Simulation summary

## Heusler YAu2In (Fm-3m)
SevenNet-l3i5 (machine-learned potential) results
volume per atom: 21.5 Å³ per atom
observed: volume = 20.47 Å³/atom (diffraction)

## Co<sub>2</sub>P<sub>2</sub>Y (P4/nmm)
DFT-PBEsol results
volume per atom: 13.4 Å³ per atom

## SrCaPd2O6 (Amm2)
MS2 results
volume per atom: 11.8 Å³ per atom

## CoCu<sub>12</sub>Pt (R-3)
DFT-PBEsol results
remark: not the ground state
volume per atom: 11.6 Å³ per atom

## ordered Mg<sub>0.25</sub>Zn<sub>0.5</sub>Hg<sub>0.25</sub>Se<sub>0.5</sub>Te<sub>0.5</sub> (Pm)
MACE-MPA-0 (machine-learned potential) results
volume per atom: 29.5 Å³ per atom

## D022 NbAl3 (I4/mmm)
DFT-PBEsol results
volume per atom: 15.7 Å³ per atom

## TiRh4In2Ga (P4/mmm)
DFT-r2SCAN results
volume per atom: 15.3 Å³ per atom

## Ca<sub>2</sub>GaIr<sub>2</sub> (Immm)
DFT-r2SCAN results
volume per atom: 20.5 Å³ per atom

## CsBrF2 (P63/mmc)
DFT-PBEsol results
volume per atom: 30.7 Å³ per atom

## Al<sub>7</sub>Zn<sub>2</sub> (P-31m)
r²SCAN+D3(BJ) results
volume per atom: 15.4 Å³ per atom

## IrNi<sub>5</sub> (Amm2)
PET-OMat-S (machine-learned potential) results
volume per atom: 11.6 Å³ per atom

## FeO<sub>6</sub>RuSr (P312)
PET-OMat-S (machine-learned potential) results
volume per atom: 14.0 Å³ per atom

## ordered Ta<sub>0.5</sub>Nb<sub>1.5</sub>MnIn (I4/mmm)
DFT-r2SCAN results
volume per atom: 17.0 Å³ per atom

## Cu<sub>2</sub>Yb (I4<sub>1</sub>/amd)
MACE-MPA-0 (machine-learned potential) results
remark: doubtful
volume per atom: 16.6 Å³ per atom
observed: Cu2Yb (Imma): volume = 18.22 Å³/atom (diffraction)

## As<sub>2</sub>Au<sub>2</sub>Pd<sub>3</sub>Sn (Cm)
DFT-PBEsol results
volume per atom: 17.4 Å³ per atom

## 1T-titanium diselenide (P-3m1)
DFT (LDA) results
volume per atom: 20.0 Å³ per atom
observed: volume = 21.80 Å³/atom (diffraction)

## Ba<sub>2</sub>Pb<sub>3</sub>SnTe<sub>6</sub> (Cm)
DFT-PBEsol results
volume per atom: 35.8 Å³ per atom

## Co<sub>5</sub>Ni (P-62m)
MEAM (force field) results
volume per atom: 11.0 Å³ per atom

## Cr<sub>5</sub>Fe<sub>3</sub> (Cmmm)
SevenNet-l3i5 (machine-learned potential) results
volume per atom: 11.7 Å³ per atom

## LaInO<sub>3</sub> (lanthanum indate) (P2<sub>1</sub>/m)
DFT-r2SCAN results
volume per atom: 16.3 Å³ per atom
observed: LaInO3 (Pnma): volume = 13.97 Å³/atom (295 K, diffraction)

## K2LaO6At (Fm-3m)
DFT-PBEsol results
volume per atom: 16.2 Å³ per atom

## HfTiNi2 (R-3m)
PET-OMat-S (machine-learned potential) results
volume per atom: 15.1 Å³ per atom

## NbO<sub>5</sub>Ta (Cm)
DFT-r2SCAN results
remark: doubtful: it relaxed to a cell whose proportions differ from the given one's by over 8%
volume per atom: 17.3 Å³ per atom

## Ga<sub>2</sub>NiY (Cmcm)
r²SCAN+rVV10 results
volume per atom: 16.9 Å³ per atom
observed: volume = 17.18 Å³/atom (diffraction)

## Sn3S4Se2 (R3)
rVV10 results
volume per atom: 24.7 Å³ per atom

## FeNiTe<sub>8</sub>Y<sub>10</sub> (P4/m)
DFT-PBEsol results
volume per atom: 27.1 Å³ per atom

## Au<sub>2</sub>Si<sub>2</sub>Sm (I4/mmm)
DFT-PBEsol results
volume per atom: 18.6 Å³ per atom

## Ba<sub>2</sub>BiKO<sub>5</sub> (Immm)
r²SCAN+rVV10 results
volume per atom: 18.6 Å³ per atom

## Ag<sub>4</sub>PdSn (C2)
PET-MAD-S 1.6 (machine-learned potential) results
volume per atom: 17.7 Å³ per atom

## monoclinic ZrO2 (P21/c)
DFT-PBEsol results
volume per atom: 11.6 Å³ per atom
observed: volume = 11.74 Å³/atom (diffraction)

## AgFeGa<sub>2</sub>Rh<sub>4</sub> (P4/mmm)
DFT-PBEsol results
volume per atom: 13.7 Å³ per atom

## scheelite-type F<sub>4</sub>SrZn
DFT-HSE06 results
volume per atom: 14.8 Å³ per atom
observed: volume = 14.42 Å³/atom (diffraction)